Simulation summary

crystal & space group & functional & result & lab value \\
\hline
orthorhombic RbSnGeTe3 & Cmcm & r²SCAN+rVV10 & small-sphere absorption in water over the 400–700 nm range 8.1 μm²/μm³; small-sphere absorption in water over the 700–1350 nm range 3.3 μm²/μm³ & - \\
hexagonal SrCu2Ga & P63/mmc & r2SCAN & principal EFG component V_zz at the Sr site -7.56 ×10²¹ V/m²; Sr-site field-gradient asymmetry parameter 0.00; magnitude of e²qQ/h at the Sr site 55.8 MHz; Sr NQR frequency ν_NQR (highest line) 9.29 MHz; principal EFG component V_zz at the Cu site 6.40 ×10²¹ V/m²; Cu-site field-gradient asymmetry parameter 0.00 & - \\
hexagonal TlMo3Se3 & P63/m & r²SCAN+rVV10 & partial DOS of Tl 6s states at E_F per eV and Tl atom 0.00; partial DOS of Tl 6p states at E_F per eV and Tl atom 0.005; partial DOS of Mo 4d states at E_F per eV and Mo atom 0.030; partial DOS of Se 4p states at E_F per eV and Se atom 0.004 & - \\
monoclinic BaHfGe2O7 & C2 & r2SCAN & elastic constant C11 246 GPa; elastic constant C12 64.5 GPa; elastic constant C13 89.1 GPa; elastic constant C22 135 GPa; elastic constant C23 105 GPa; elastic constant C33 186 GPa & - \\
triclinic CuNi9O10 & P-1 & r²SCAN+U & m_h* (3° from b) 3.5 m₀; effective mass of holes at 19° to the ab-plane normal 25 m₀; hole effective mass at 22° from the a axis 36 m₀ & - \\
monoclinic ordered KBa0.5Ca0.5Cl3 & P21/c & r²SCAN+rVV10 shifted to the HSE06 gap & direct absorption onset at α = 1 μm⁻¹ 6.88 eV; calculated absorption edge offset above E_g 0.10 eV; direct absorption onset at α = 10 μm⁻¹ 7.40 eV; direct absorption coefficient at 589 nm 0.00 per μm; ideal PCE at 0.5 μm absorber thickness (direct transitions only) 0.0 % & - \\
triclinic CoMoO3(SeO3)·H2O & P-1 & r²SCAN+U & rigidity modulus 33.0 GPa; elastic modulus (E) 83.7 GPa; Poisson coefficient 0.27; theoretical density 4.26 g/cm3; bulk modulus −V(∂P/∂V) 53.4 GPa; A^U 1.1 & - \\
orthorhombic Ho3Cu4Sn4 & Immm & r2SCAN & per-atom electron population of the occupied Sn(5p) states 3.2; tin 5p band centre (filled states only, Fermi level at zero) -2.83 eV & - \\
trigonal NaAgPuCl6 & P-31c & r²SCAN+U & J_s 0.19 T & - \\
CaAg4Zn2Al & R-3m & r2SCAN & hyperbolic bandwidth 0.00 eV; average interband ε₂ between 800 and 2500 nm 30 & - \\
hexagonal NbMnGe & P-62m & r2SCAN & mean net atomic charge of Nb from Bader analysis 0.92 e; mean net atomic charge of Mn from Bader analysis 0.31 e; mean net atomic charge of Ge from Bader analysis -1.23 e & - \\
monoclinic BaV2F7 & P21/c & r²SCAN+U & J_s 0.43 T & - \\
orthorhombic Ba2Pt3In5 & Ibam & r2SCAN & DOS(E_F) 0.52 per eV per atom & - \\
orthorhombic Sr3Ge2Si2 & Immm & r2SCAN & ε″ (interband, 3 eV) 18; ε″ (interband, 5 eV) 7.0 & - \\
Sc2IrPt & P4/mmm & r2SCAN & partial DOS of Sc 3d states at E_F per eV and Sc atom 0.30; partial DOS of Ir 5d states at E_F per eV and Ir atom 0.27; partial DOS of Pt 5d states at E_F per eV and Pt atom 0.24 & - \\
FeOCl & Pmmn & HSE06 & max abs(m) in Fe atomic spheres 3.94 μB; max abs(m) in Cl atomic spheres 0.18 μB; max abs(m) in O atomic spheres 0.18 μB & - \\
Zn2Ta2O7 & C2/c & r2SCAN & principal EFG component V_zz at the Zn site -4.47 ×10²¹ V/m²; Zn-site field-gradient asymmetry parameter 0.61; magnitude of e²qQ/h at the Zn site 13.2 MHz; Zn NQR frequency ν_NQR (highest line) 3.72 MHz; principal EFG component V_zz at the Ta site -16.0 ×10²¹ V/m²; Ta-site field-gradient asymmetry parameter 0.29 & - \\
HfRh6Ge4 & P-6m2 & r2SCAN & ε″ (interband, 3 eV) 15; ε″ (interband, 5 eV) 11 & - \\
rhombohedral Ni3Pt2 & R-3m & r2SCAN & abs(m_spin) on Pt (SOC) 0.19 μB; net μ_spin (SOC) 2.93 μB per formula unit & - \\
tetragonal Sr2AlO3F & P4/nmm & r2SCAN & electron effective mass m* 0.58 m₀ & - \\
rhombohedral K2ThW3O12 & R-3m & r²SCAN shifted to the HSE06 gap+SOC & RI (long-wavelength limit) 2.07; high-frequency dielectric constant 4.28; index of refraction n for 589 nm light 2.16; long-wavelength refractive-index anisotropy 0.035; refractive-index anisotropy at 589 nm 0.033; V_d 16 & - \\
Y4Mn5ZrO15 & P1 & r²SCAN+U & hole effective mass along a 2.2 m₀; effective mass of holes at 9° to the ab-plane normal 35 m₀ & - \\
BaLaPt8B2 & P6/mmm & r2SCAN & calculated band-gap energy (incl. SOC) 0.00 eV & - \\
orthorhombic ordered LaGe1.5Si0.5 & Imm2 & r2SCAN & volume per atom 23.6 Å^3/atom & - \\
Ni3S4 & C2/m & r2SCAN & volume per atom 14.7 Å^3/atom & Ni3S4 (Fd-3m): volume = 16.05 Å³/atom (diffraction) \\
Na6AuBr8 & I4/mmm & r²SCAN+rVV10 shifted to the HSE06 gap & calculated absorption edge offset above E_g 0.03 eV; direct absorption onset at α = 10 μm⁻¹ 2.63 eV; direct absorption coefficient at 589 nm 5.5 per μm; ideal PCE at 0.5 μm absorber thickness (direct transitions only) 17.7 % & - \\
monoclinic PdAs2F8 & C2/m & r²SCAN+rVV10 & theoretical density 4.08 g/cm3 & - \\
cubic ScRhPdAl & F-43m & r2SCAN & per-atom electron population of the occupied Sc(3d) states 1.8; scandium 3d band centre (filled states only, Fermi level at zero) -2.97 eV; per-atom electron population of the occupied Rh(4d) states 8.5; rhodium 4d band centre (filled states only, Fermi level at zero) -2.85 eV; per-atom electron population of the occupied Pd(4d) states 9.3; palladium 4d band centre (filled states only, Fermi level at zero) -4.02 eV & - \\
monoclinic LiNpF6 & C2/m & r²SCAN+U & principal EFG component V_zz at the Li site 0.00 ×10²¹ V/m² & - \\
tetragonal Y3MgAl2 & P4/mmm & r2SCAN & partial DOS of Y 4d states at E_F per eV and Y atom 0.74; partial DOS of Al 3p states at E_F per eV and Al atom 0.20 & - \\
triclinic CrSn2F6 & P-1 & r²SCAN+U+rVV10 & electron effective mass m* 0.70 m₀ & - \\
tetragonal Nb2MoRu5B2 & P4/mbm & r2SCAN & magnitude of e²qQ/h at the Mo site 3.75 MHz; Mo NQR frequency ν_NQR (highest line) 1.13 MHz; principal EFG component V_zz at the B site 0.13 ×10²¹ V/m²; B-site field-gradient asymmetry parameter 0.55; magnitude of e²qQ/h at the B site 0.126 MHz; B NQR frequency ν_NQR (highest line) 0.066 MHz & - \\